First-principles data

PrLuSe3 in Cmcm / rVV10 (remark: 4f levels left out) / computed energy band gap 0.48 eV [measured: optical gap 1.56 eV (at an unstated temperature, by diffuse reflectance)]
MgAl2O4 spinel, geometry optimized with r2SCAN / PBEsol with ACBN0's U's / computed energy band gap 8.76 eV
zircon (ZrSiO4), geometry optimized with r2SCAN / r²SCANh / computed energy band gap 6.18 eV [measured: band gap 6.5 eV (body-centred tetragonal, approximate experimental value)]
δ-CsPbI3 in Pnma, no. 62 / B3LYP / computed energy band gap 3.66 eV